* Co₂Cs₂O₁₀Sn₃ (C2/m, monoclinic): DFT-r2SCAN mean atomic volume 13.2 Å³ per atom
* Ba₆FeO₇ (Immm, orthorhombic): r2SCAN+U mean atomic volume 19.7 Å³ per atom
* RaCdSbP (P4/nmm): DFT-PBE mean atomic volume 30.4 Å³ per atom
* KNi3TeO8 (R-3): r2SCAN+U mean atomic volume 14.7 Å³ per atom
* K2Na2Au3 (P6/mmm): DFT-PBE mean atomic volume 26.3 Å³ per atom
* Cs₂I₅OTa (I4mm, tetragonal): r2SCAN+rVV10 mean atomic volume 41.1 Å³ per atom
* As₃CsNa₂Zn₃ (P6₃/mcm, hexagonal): DFT-r2SCAN mean atomic volume 25.9 Å³ per atom
* Ce₂PtRh₃Si₄ (Ibam, orthorhombic): DFT-r2SCAN mean atomic volume 17.0 Å³ per atom
* Cs₂O₃Sn₂ (I2₁3, cubic): DFT-PBE mean atomic volume 27.4 Å³ per atom; vs experimental value: Cs2O3Sn2 (Pnma): volume = 26.63 Å³/atom (diffraction)
* As₂CrMoO₆ (P-31c, trigonal): r2SCAN+rVV10 mean atomic volume 13.4 Å³ per atom
* MgScS2 (R-3m): DFT-r2SCAN mean atomic volume 17.7 Å³ per atom
* AlHoO₃ perovskite: DFT-HSE06 mean atomic volume 10.0 Å³ per atom; vs experimental value: volume = 10.16 Å³/atom (diffraction)
* CuKTe (P6₃/mmc, hexagonal): DFT-PBE mean atomic volume 29.7 Å³ per atom; vs experimental value: volume = 28.57 Å³/atom (diffraction)
* Li3Mn2In3O8 (P3m1): r2SCAN+U mean atomic volume 11.5 Å³ per atom
* FeMoO₇V (R3, rhombohedral): r2SCAN+U mean atomic volume 17.4 Å³ per atom; vs experimental value: FeMoO7V (P-1): volume = 14.30 Å³/atom (153 K, diffraction)
* Ag₃Cl₇Na₄ (I4/mmm, tetragonal): r2SCAN+rVV10 mean atomic volume 21.2 Å³ per atom
* Au₃LaSi (I4mm, tetragonal): DFT-r2SCAN mean atomic volume 21.0 Å³ per atom
* AgBr₆Rb₂Tl (Fm-3m, cubic): DFT-r2SCAN mean atomic volume 34.0 Å³ per atom
* Ag₃Se₂Tl (P-3m1, trigonal): DFT-PBE mean atomic volume 30.5 Å³ per atom
* FeO₂Rb (Fd-3m, cubic): DFT-r2SCAN mean atomic volume 18.7 Å³ per atom; vs experimental value: FeO2Rb (Pbca): volume = 16.86 Å³/atom (298 K, diffraction)
* NiGe (P63/mmc): DFT-r2SCAN mean atomic volume 13.8 Å³ per atom; vs experimental value: NiGe (Pnma): volume = 13.40 Å³/atom (diffraction)
* AsCs₂O₆V (P2₁/m, monoclinic): DFT-r2SCAN mean atomic volume 19.4 Å³ per atom
* Ti2TaNb (Cmmm): DFT-r2SCAN mean atomic volume 17.7 Å³ per atom
* Al2TiO5 (Cc): r2SCAN+rVV10 mean atomic volume 9.3 Å³ per atom